Calculated properties

In experiments on ZnGeP2 (I-42d), the band gap is 2.1 eV (chalcopyrite). When chalcopyrite ZnGeP2 in I-42d is calculated with r²SCAN0, the theoretical energy band gap is 2.7 eV.

When Cs3Rb2AuSbAs in R3m is calculated with mBJ, the theoretical energy band gap is 1.8 eV.

We ran r²SCAN+rVV10 on SrGe2I6 in C2/m (-1% biaxial strain in the (001) plane) and found that its theoretical energy band gap is 2.5 eV.

When CaMoS4 in I41/a is calculated with LC-ωPBE, the theoretical energy band gap is 6.0 eV.

When CrNi2Al3 in P4/mmm (+1% biaxial strain in the (001) plane) is calculated with BEEF-vdW (remark: not the ground state), the theoretical energy band gap is 0.0 eV.

We ran LDA on ScSCl in Pmmn and found that its theoretical energy band gap is 1.7 eV.

We ran HSE06 on TaPt6Sn in P4/mmm (-3% biaxial strain in the (001) plane) and found that its theoretical energy band gap is 0.0 eV.

We ran PBEsol+DMFT on MoReGaC in P-3m1 and found that its theoretical energy band gap is 0.0 eV.

We ran sX-LDA on Au2Al3 in P-3m1 and found that its theoretical energy band gap is 0.0 eV.

Experiment gives unstrained ZnSnO3 (R-3) an optical gap of 3.7 eV (at an unstated temperature, by optical absorption). When ilmenite-type zinc metastannate in R-3 (+1% uniaxial strain along [0001]) is calculated with r²SCAN, the theoretical energy band gap is 2.2 eV.

When Rh2ZnAuBi8 in I4/mmm is calculated with PBEsol+DMFT, the theoretical energy band gap is 0.0 eV.

When ordered AgAlS0.5Te1.5 in P1 (P1 order with 42% unlike pairs) is calculated with HSE06, the theoretical energy band gap is 1.9 eV.

When Ni3AgIn5 in I-4m2 is calculated with LDA, the theoretical energy band gap is 0.0 eV.

When Pb3ZnSSe3 in Amm2 is calculated with GW (G₀W₀@HSE06), the theoretical energy band gap is 1.1 eV.

When Ba2CoB2O6 in R-3m (+3.6% biaxial strain in the (0001) plane, other dimensions held) is calculated with optB88-vdW, the theoretical energy band gap is 0.0 eV.

We ran SCAN on Ga4B3P7 in R3 and found that its theoretical energy band gap is 1.5 eV.

We ran HSE06 on ScGa3C3 in P63/mmc and found that its theoretical energy band gap is 1.1 eV.

We ran PBEsol on Zn4Ga2N in I41/amd (on the lattice of Mg4Ga2N) and found that its theoretical energy band gap is 0.0 eV.

As measured, VRu (CsCl type, Pm-3m) at ambient pressure has a band gap of 0 eV (a metal, no gap). We ran r²SCAN on CsCl-type VRu (at 4 GPa) and found that its theoretical energy band gap is 0.0 eV.

We ran r²SCAN on ordered Sn0.5Ge0.5 in C2/m (-3.6% biaxial strain in the (010) plane, other dimensions held) and found that its theoretical energy band gap is 0.0 eV.

When K3TaSeTe3 in R3m is calculated with revM11, the theoretical energy band gap is 6.3 eV.

As measured, PbO (Pbcm) has a band gap of 2.8 eV (massicot). We ran r²SCAN+D3(BJ) on beta-lead(II) oxide and found that its theoretical energy band gap is 2.5 eV.

We ran M06-SX on CdSn2O3 in P4mm and found that its theoretical energy band gap is 0.7 eV.

We ran HSE06 on CaPdAs in P-6m2 and found that its theoretical energy band gap is 0.0 eV.

When MnPt7 in I4/mmm is calculated with r²SCAN, the theoretical energy band gap is 0.0 eV.

We ran HSE06 on Pd8Sn2Bi in C2/m (+1.6% uniaxial strain along [100]) and found that its theoretical energy band gap is 0.0 eV.

We ran PBEsol+D3(BJ) on ordered Ga0.5Al0.5As in C2/m and found that its theoretical energy band gap is 0.2 eV.

We ran LDA on HCl in Pnma (at 1.5 GPa) and found that its theoretical energy band gap is 5.0 eV.

We ran r²SCAN+SOC on MgTi3Ru4 in R-3m and found that its theoretical energy band gap is 0.0 eV.

We ran AM05 on Na2LaSbTe3S in Pm and found that its theoretical energy band gap is 1.2 eV.

When D019 Fe3Ga in P63/mmc (+2% uniaxial strain along [0001], other dimensions held) is calculated with r²SCAN, the theoretical energy band gap is 0.0 eV.

When Mn5Ru in P-62m is calculated with r²SCAN, the theoretical energy band gap is 0.0 eV.